Computed values

Within MS1, Fe6Ni3SiGe2 in Imm2, No. 44 is found to have a net moment of 1.31 μB per atom. Na2NiO2 in P-3m1, No. 164 was studied in PBEsol+SOC, where its net moment equals 0.26 μB per atom. Nb5Fe in P4/mmm, No. 123 (+1.6% equibiaxial strain in (001), other strain components zero) was studied in PBEsol, where its net moment equals 0.09 μB per atom. Within r²SCAN+SOC, L12 Fe3Pt in Pm-3m (+1.5% biaxial strain in the (111) plane) is found to have a net moment of 2.33 μB per atom. Experimentally, unstrained Fe0.75Pt0.25 (Pm-3m) has a saturation moment per atom of 2.15 μB. Heusler MnFe2Si was studied in r²SCAN, where its net moment equals 0.75 μB per atom. Measurements on MnFe2Si (Fm-3m) find a saturation moment per atom of 0.55 μB (polycrystal, 3 K, vibrating sample magnetometry). Within rev-vdW-DF2, FeF4 in Cmmm (remark: not the ground state) is found to have a net moment of 0.00 μB per atom. Within PBEsol, YTiF6 in Fm-3m, No. 225 is found to have a net moment of 0.12 μB per atom. Within PBEsol, WRuCoPd in Pmmm, No. 47 is found to have a net moment of 0.18 μB per atom. Within mBJ, NaLi2MoF6 in R-3, No. 148 (-1.5% axial strain in the [0001] direction) is found to have a net moment of 0.30 μB per atom. YMoGa in P4/nmm was studied in LDA, where its net moment equals 0.00 μB per atom. Sc2MnAgC in P4/mmm, No. 123 (uniaxial ε_[001] = +1.5%, ε⊥ = 0) was studied in HSE06, where its net moment equals 0.00 μB per atom. Zr2FeRh in P4/mmm, No. 123 was studied in PBEsol, where its net moment equals 0.19 μB per atom. MnV2S6 in C2/m, No. 12 was studied in HSE06+D3(BJ) (remark: doubtful), where its net moment equals 0.06 μB per atom. Within r²SCAN, TiNb2Au9 in P-3m1, No. 164 (remark: doubtful: two programs disagree under PBEsol) is found to have a net moment of 0.63 μB per atom. MgMnPt2 in Pmmm (+2.25% uniaxial strain along [110]) was studied in AM05, where its net moment equals 0.00 μB per atom. Within AM05, Ti5Co in P4/mmm is found to have a net moment of 0.00 μB per atom. Sc2Mn2NiRh3 in Fmmm, No. 69 was studied in optB86b-vdW, where its net moment equals 1.12 μB per atom. Sr2Cr2OTe2F2 in I4/mmm, No. 139 (pressurized to 12 GPa) was studied in SCAN, where its net moment equals 0.89 μB per atom. Within r²SCAN, CoPdNi2 in R3m, No. 160 is found to have a net moment of 0.93 μB per atom. Co9Cu2Pd in Immm, No. 71 was studied in PBEsol, where its net moment equals 1.28 μB per atom. Fe3PdB2 in Fmm2, No. 42 was studied in PBEsol, where its net moment equals 1.04 μB per atom. CrSnO2 in P63/mmc, No. 194 (+1.5% equibiaxial strain in (11-20), other strain components zero) was studied in r²SCAN+rVV10, where its net moment equals 0.74 μB per atom. monoclinic nickel tungstate ((100) in-plane biaxial strain of -3%) was studied in HSE06 (remark: not the ground state), where its net moment equals 0.33 μB per atom. Within r²SCAN, ZrTiVS6 in P3m1, No. 156 is found to have a net moment of 0.11 μB per atom. Within mBEEF, TaIrRhNi in Pmmm (on the lattice of HfIrRhNi) is found to have a net moment of 0.17 μB per atom. 1T-VSe2 in P-3m1 (+1.6% biaxial strain in the (0001) plane, other dimensions held) was studied in MN15-L, where its net moment equals 0.34 μB per atom. Ba2RuZnO6 in Fm-3m, No. 225 (+1% axial strain in the [111] direction) was studied in PBEsol (remark: not the ground state), where its net moment equals 0.20 μB per atom. Fe2PtPd in P4/mmm (+1.6% biaxial strain in the (001) plane) was studied in HISS (remark: doubtful: it relaxed to a cell whose proportions differ from the given one's by over 8%), where its net moment equals 1.88 μB per atom. Within HSEsol, TaWV2S8 in Pmm2, No. 25 (+2.4% equibiaxial strain in (010), other strain components zero) is found to have a net moment of 0.25 μB per atom. CuGeF6 in P-1, No. 2 ((001) in-plane biaxial strain of -1%) was studied in r²SCAN, where its net moment equals 0.12 μB per atom. Within ωB97X, LiCo2GaO4 in I-42m, No. 121 is found to have a net moment of 0.00 μB per atom. Within r²SCAN+D3(BJ), WVMo2S8 in P-6m2 (on the lattice of WHfMo2S8) is found to have a net moment of 0.08 μB per atom.